Crystal & Space group & System & Theory & Remark & Result & observed \\
\hline
rhombohedral InGa3P2As2 & R3m & shear strain of +2.25% between the [0001] and [1-100] directions & HSE06 & - & lowest optical phonon at the zone centre (negative if imaginary) 45.68 cm⁻¹ & - \\
monoclinic silicon dioxide & P2_1/c & - & r²SCAN & without LO-TO splitting & highest zone-center phonon 1214 cm⁻¹ & SiO2 (P42/mnm): highest zone-centre phonon = 966.2 cm⁻¹ (Raman) \\